Crystal	Space group	System	Functional	Remark	Volume [Å³ per atom]	lab value
ordered Mg0.75Zn0.25Se	No. 123	-	AM05	-	20	-
MgNb2Ni3	No. 123	+0.8% equibiaxial strain in (001)	HSE06	-	14	-
Rb2SrCd2O4	C2/m	-	LDA	-	19	-
Nb2MoZn	P4/mmm	-2.25% uniaxial strain along [110]	BEEF-vdW	-	17	-
CaLa2Zn	No. 123	+1.6% equibiaxial strain in (100)	HSE06	-	35	-
In4PNSb2	No. 38	-	PBEsol	-	27	-
PbGe5	No. 8	-	HSE06	-	26	-
La2Rh2Ag	No. 10	+2.4% equibiaxial strain in (001)	PBEsol	doubtful: it relaxed to a cell whose proportions differ from the given one's by over 8%	23	-
Al4GaP3Se3	No. 25	-	r²SCAN+D3(BJ)-ATM	-	22	-
TaN2F4	No. 2	-	rVV10	doubtful: the cell's symmetry or starting geometry may have kept it from a lower structure	17	-
Fr4ZnP2	No. 166	-	HSE06	-	46	-
Y3PdZn3Si2	P-62m	-	PET-OMat-S (machine-learned potential)	-	19	-
GeSi2	No. 119	+2.4% strain applied along the [001] axis	r²SCAN	-	21	-
GaBP2	No. 115	+0.5% strain applied along the [001] axis	PET-OMAD-S (machine-learned potential)	-	15	-
SnS2	No. 60	-	vdW-DF	-	25	-
LaSF	No. 62	-	HSE06	-	23	LaSF (P4/nmm): volume 18.96 Å³/atom (diffraction)